DFT results

Experimentally, GaPt3 (Pm-3m) has a formation enthalpy of -165 kJ/mol (powder, direct synthesis calorimetry at 1373 K). According to PET-MAD-S 1.6 (machine-learned potential), L12 GaPt3 has a formation energy from the elements of -0.47 eV per atom.
According to r2SCAN, PtSnZr2 (C2/m) (4 + 4 superlattice) has a computed bandgap of 0.00 eV.
In experiments on CeO2 (Fm-3m), the volume is 13.20 Å³/atom (diffraction). At the PBEsol level, ceria (CeO2) (Fm-3m) shows a volume per atom of 13.1 Å³/atom.
When SiS2 (I-42d) is measured, the volume is 21.34 Å³/atom (diffraction). According to rVV10, CdI2-type SiS2 has a volume per atom of 18.7 Å³/atom.